{"compound": "CoGe2Ni3Si2", "space_group": "P4mm, #99", "method": "SevenNet-0 (machine-learned potential)", "remark": "without LO-TO splitting", "top optical phonon [cm-1]": 395}
{"compound": "Pd3Sn", "space_group": "Pmmn", "system": "+1.6% biaxial strain in the (100) plane", "method": "DFT-PBEsol", "longest distance from Sn to its first shell of neighbours [Å]": 2.903, "strain normal to the (100) plane [%]": -1.528}
{"compound": "AlGaIn6N8", "space_group": "P3m1, #156", "system": "biaxially strained by +3% in the (0001) plane", "method": "HSE06@PBE", "computed smallest direct gap [eV]": 1.237}
{"compound": "Ce2O2Sb", "space_group": "I4/mmm, #139", "method": "SCAN", "net moment [μB/atom]": 0.22}
{"compound": "B19 TiPt", "space_group": "Pmma", "system": "on the lattice of MoPt", "method": "rSCAN", "density of states within about 0.2 eV of the Fermi level [states/eV per atom]": 0.844, "mean Fermi velocity [10⁵ m/s]": 3.723}
{"compound": "Mo2S3Se", "system": "2D sheet, biaxially strained in plane by -0.8%", "method": "HSE06@PBE", "ionization energy [eV]": 5.82}
{"compound": "Ag4GaLa2Pb", "space_group": "R-3m, #166", "system": "applied [1-100]–[0001] shear of +1.8%", "method": "DFT (LDA)", "computed band gap [eV]": 0.00}
{"compound": "GeO2", "space_group": "Ima2, #46", "measured": "GeO2 (P42/mnm): volume 9.22 Å³/atom (diffraction)", "method": "SevenNet-l3i5 (machine-learned potential)", "volume [Å³/atom]": 20.1}
{"compound": "AsGa3In2P4", "space_group": "Imm2, #44", "method": "DFT (r2SCAN)", "mean electron mass [m_e]": 0.08}
{"compound": "Ba2CuSe6Te", "space_group": "I4/m, #87", "system": "under an applied pressure of 0.5 GPa", "method": "DFT (r2SCAN)", "lattice constant a [Å]": 6.734, "lattice constant c [Å]": 12.53, "density [g/cm³]": 5.492, "mean distance to the nearest neighbour [Å]": 2.710, "shortest distance from Cu to its first shell of neighbours [Å]": 2.385, "longest distance from Cu to its first shell of neighbours [Å]": 2.385}
{"compound": "GeSb2Te4", "system": "2D sheet, uniaxial strain εxx = +1%, x ∥ shortest lattice vector", "method": "DFT-PBE", "mean distance to the nearest neighbour [Å]": 2.981, "height between the outermost atoms [Å]": 11.09, "shortest distance from Ge to its first shell of neighbours [Å]": 2.829, "longest distance from Ge to its first shell of neighbours [Å]": 2.843, "transverse strain in the plane [%]": -0.237}
{"compound": "C3MnNi3", "space_group": "Pnma, #62", "method": "DFT-PBE", "lattice constant a [Å]": 15.00, "lattice constant b [Å]": 2.542, "lattice constant c [Å]": 7.017}